- K2PrSmS4 (P2/m): r2SCAN+rVV10 cell volume per atom 27.3 Å^3/atom
- Cs2SrNiF6 (Fm-3m): r2SCAN+U cell volume per atom 17.6 Å^3/atom
- Ag3Zn2Ga3 (P-1): r2SCAN cell volume per atom 16.7 Å^3/atom
- Y2Au3Sn2 (R-3m): r2SCAN cell volume per atom 22.4 Å^3/atom
- NaAl2Br8 (C2/m): r2SCAN+rVV10 cell volume per atom 31.7 Å^3/atom
- Ba3PdP4 (Immm): r2SCAN+rVV10 cell volume per atom 27.3 Å^3/atom
- Ag6SF5 (C2/m): r2SCAN cell volume per atom 15.0 Å^3/atom
- CsTlSiS3 (P-1): r2SCAN+rVV10 cell volume per atom 29.5 Å^3/atom
- ordered LaIn0.8Ga0.2 (P4/mmm): r2SCAN cell volume per atom 30.1 Å^3/atom
- Ca2TmPaO6 (R3): r2SCAN cell volume per atom 14.6 Å^3/atom
- Mg2Ir3Sn (Cmmm): r2SCAN cell volume per atom 15.4 Å^3/atom
- NaPb2LaSe4 (P2/m): r2SCAN+rVV10 cell volume per atom 28.4 Å^3/atom
- Ag2SnSbTe4 (P2/m): r2SCAN+rVV10 cell volume per atom 27.5 Å^3/atom
- Li2Mn2CrO6 (P21): r2SCAN+U cell volume per atom 9.9 Å^3/atom
- ThBC (P4_122): r2SCAN cell volume per atom 15.2 Å^3/atom
- YCo4Ge6 (I-42m): r2SCAN cell volume per atom 15.0 Å^3/atom
- Rb3TiF8 (Cmcm): r2SCAN cell volume per atom 18.9 Å^3/atom
- Au2GaAlSe4 (I-4): r2SCAN+rVV10 cell volume per atom 24.0 Å^3/atom
- AgIn4Ga2 (Cc): r2SCAN cell volume per atom 23.9 Å^3/atom
- Ca2CoNbO6 (P2_1/m): r2SCAN+U cell volume per atom 11.6 Å^3/atom
- HfTiRh (P4/nmm): r2SCAN cell volume per atom 16.9 Å^3/atom
- Ti5Ga3 (I4/mcm): r2SCAN cell volume per atom 16.2 Å^3/atom [experimental value: Ti5Ga3 (P63/mcm): volume 16.55 Å³/atom (diffraction)]
- C7H6O4S (P2_1/c): r2SCAN+rVV10 cell volume per atom 10.1 Å^3/atom
- ScAs3O9 (Cc): r2SCAN cell volume per atom 14.8 Å^3/atom
- LaCo2SiP (I4mm): r2SCAN cell volume per atom 15.8 Å^3/atom
- Sr2CaPd2 (P4/mbm): r2SCAN cell volume per atom 28.5 Å^3/atom
- Li3U2ZrS6 (C2/m): r2SCAN cell volume per atom 19.9 Å^3/atom
- YbInI4 (P2/m): r2SCAN+rVV10 cell volume per atom 39.9 Å^3/atom
- TiMnAl6 (P4/mmm): r2SCAN cell volume per atom 14.9 Å^3/atom
- La3CoWO6S3 (P63/m): r2SCAN cell volume per atom 15.1 Å^3/atom
- NaBiZn2F8 (Cmmm): r2SCAN cell volume per atom 13.8 Å^3/atom
- FeRh4Zn2Ga (P4/mmm): r2SCAN cell volume per atom 13.3 Å^3/atom